| Crystal | Symmetry | measured | Functional | Remark | Top optical phonon [cm⁻¹] |
|---|---|---|---|---|---|
| tetragonal KHF2 | - | highest zone-centre phonon = 1450 cm⁻¹ (infrared absorption between 90 and 293 K) | LDA | without LO-TO splitting | 1699 |
| rock-salt MgS | No. 225 | highest zone-centre phonon = 240 cm⁻¹ (infrared spectroscopy) | PET-OMAD, harmonic, on a structure that the potential relaxed and DFT didn't | without LO-TO splitting | 251 |
| InAs | - | highest zone-centre phonon = 215 cm⁻¹ (polycrystal, far-infrared reflectivity) | PBE+D3 | without LO-TO splitting | 209 |
| α-Sn | - | Sn (diamond cubic (alpha-Sn), Fd-3m): highest zone-centre phonon = 198 cm⁻¹ (film, 300 K, Raman spectroscopy) | BEEF-vdW | without LO-TO splitting | 168 |
| rock-salt EuSe | Fm-3m | zone-centre TO phonon = 134 cm⁻¹ (cubic, 2 K, IR measurement) | optB88-vdW | without LO-TO splitting | 140 |
| ZnSe | - | highest zone-centre phonon = 205 cm⁻¹ (zinc blende, powder, 300 K, Raman scattering) | revTPSS | without LO-TO splitting | 199 |
| AlN | - | AlN (F-43m): highest zone-centre phonon = 646 cm⁻¹ (film, infrared spectroscopic ellipsometry) | LAK | without LO-TO splitting | 752 |
| bunsenite (NiO) | - | highest zone-centre phonon = 399 cm⁻¹ (at room temperature, by infrared reflectivity, on a single crystal) | MS2 | without LO-TO splitting | 384 |